DFT results

When S (Fddd) is measured, the volume is 25.52 Å³/atom (diffraction). With r2SCAN+D3(BJ), we obtain for trigonal S [P3₂21] a V/N of 23.8 Å3/atom. Calculations on ZrNb3C4 [R-3m] (+1% biaxial strain in the (0001) plane) with DFT (PBEsol) yield a V/N of 11.5 Å3/atom. With PET-OMat-S (machine-learned potential), we obtain for Hf2ZrSiO8 [R3m] a V/N of 10.3 Å3/atom. Calculations on rhombohedral WSTe [R3m] with r2SCAN+rVV10 yield a V/N of 21.4 Å3/atom. In the lab, AuBr (I41/amd) shows a volume of 27.85 Å³/atom (diffraction). With DFT (PBEsol), we obtain for AuBr [Fm-3m] a V/N of 22.3 Å3/atom. With LAK, we obtain for tetragonal Bi₂GaTl [P4/mmm] (uniaxial strain ε = -0.8% along [100]) a V/N of 33.2 Å3/atom. With DFT (PBE), we obtain for orthorhombic ordered W₀.₂₅Mo₀.₇₅N [Fdd2] a V/N of 10.1 Å3/atom. With r2SCAN+rVV10, we obtain for trigonal AlGa₂As₃ [P3m1] (-1.5% (0001) biaxial strain) a V/N of 22.1 Å3/atom.